Simulation summary

vdW-DF run on Ba2Au4Sn2SeS5Te2 (P1) finished: hole mass (harmonic mean over directions) = 0.661 m_e
MS2 run on SrBiFeNbO6 (R3) (remark: doubtful: it includes the strain energy of another functional's geometry) finished: energy of formation = -2.2 eV per atom
r2SCAN+D3(BJ) run on lutetium selenide LuSe5 (Cmcm), +3% biaxial strain parallel to (010) finished: lattice constant a = 3.975 Å, lattice constant b = 14.48 Å, lattice constant c = 11.52 Å, density = 5.711 g/cm³, mean distance to the nearest neighbour = 2.629 Å, shortest distance from Se to its first shell of neighbours = 2.398 Å
PBEsol run on Ba3ZnP2O (P4/mmm) finished: elastic constant C13 = 16.21 GPa, elastic constant C33 = 144.8 GPa, elastic constant C44 = 0.56 GPa, Poisson's ratio (Hill average) = 0.374
r2SCAN+D3(BJ) run on niobium tungsten molybdenum selenide NbWMoSe6 (Cm), pressure: 2 GPa finished: longest distance from Mo to its first shell of neighbours = 2.536 Å, change in volume = -3.874 %
PET-OMAD-S (machine-learned potential) run on zinc rhodium silicide ZnRhSi2 (P4/nmm) finished: elastic constant C44 = 24.67 GPa, Poisson's ratio (Hill average) = 0.425, longitudinal speed of sound in a polycrystal = 5.090 km/s, transverse speed of sound in a polycrystal = 1.837 km/s, elastic Debye temperature = 256.0 K
SevenNet-l3i5 (machine-learned potential) run on ZrNb2Mn intermetallic (P4/mmm) finished: bulk modulus = 139 GPa
r2SCAN run on Ti3Mo4 intermetallic (I4/mmm), +0.8% biaxial strain parallel to (001) finished: lattice constant a = 3.167 Å, lattice constant c = 22.50 Å, density = 7.764 g/cm³, mean distance to the nearest neighbour = 2.712 Å, shortest distance from Ti to its first shell of neighbours = 2.730 Å, longest distance from Ti to its first shell of neighbours = 3.421 Å
r2SCAN run on Ti4GeC2P (P-6m2), -0.5% [11-20] uniaxial strain finished: volume = 13 Å³ per atom
PBEsol run on TlAlPAs (Pmm2) finished: energy of formation = -0.1 eV per atom
PBEsol run on NpIr2 intermetallic (R-3m) finished: net moment = 0.0 μB per atom
EAM (force field) run on Ag6Pd intermetallic (R-3) finished: bulk modulus = 106 GPa
vdW-DF3-opt1 run on hafnium zirconium boride HfZrB (C2/m) (remark: doubtful: it includes the strain energy of another functional's geometry) finished: energy relative to the P2/m order = -1.623 meV/atom
HSEsol run on In2B4PSb5 (P3m1) finished: density of states within about 0.4 eV of the Fermi level = 0.271 states/eV per atom
LDA run on Al3In3P2As3Sb (Pmm2) (remark: doubtful: it includes the strain energy of another functional's geometry) finished: energy of formation = -0.3 eV per atom
r2SCAN run on BWO (Aea2), -1% biaxial strain parallel to (100) finished: volume = 14 Å³ per atom [lab value: unstrained Bi2WO6 (Pca21): volume = 13.53 Å³/atom (296 K, diffraction)]
PBEsol run on cesium copper selenide CsCuSe (P63/mmc) (remark: doubtful) finished: elastic constant C11 = 86.68 GPa, Poisson's ratio (Hill average) = 0.257, longitudinal speed of sound in a polycrystal = 3.511 km/s, transverse speed of sound in a polycrystal = 2.007 km/s, elastic Debye temperature = 220.1 K
r2SCAN+D3(BJ) run on HfV2SnS8 (P2/m), spins alternating (001) planes finished: net moment = 0.0 μB per atom
Hartree-Fock run on C16H28CuN2O2 (C2/c), -0.75% biaxial strain in the (100) plane finished: net moment = 0.0 μB per atom
PET-OMat-S (machine-learned potential) run on WRh2Al intermetallic (P4/mmm) finished: elastic constant C44 = 164.3 GPa, Poisson's ratio (Hill average) = 0.260, longitudinal speed of sound in a polycrystal = 5.880 km/s, transverse speed of sound in a polycrystal = 3.348 km/s, elastic Debye temperature = 457.6 K
HSE06 run on In2GeO (I-42d) finished: calculated band gap = 0.0 eV
PBEsol run on zircon-type scandium orthovanadate (I41/amd), -3.6% strain along [001], no Poisson relaxation finished: onset of strong absorption (10 per μm) = 3.657 eV, reflectance at 589 nm = 19.26 %, refractive index at 589 nm = 2.564, extinction coefficient at 589 nm = 0.000, refractive index at 193 nm = 2.555, extinction coefficient at 193 nm = 1.593
PBEsol run on MnRhCoGe (F-43m), +2% uniaxial strain along [111] finished: net moment = 1.3 μB per atom [lab value: MnRhCoGe (LiMgPdSn-type (Y-type) cubic Heusler, F-43m): saturation moment per atom = 1.225 μB (5 K, vibrating sample magnetometry up to 50 kOe)]
vdW-DF-cx run on YIrIn (C2/m) finished: density of states within about 0.2 eV of the Fermi level = 0.499 states/eV per atom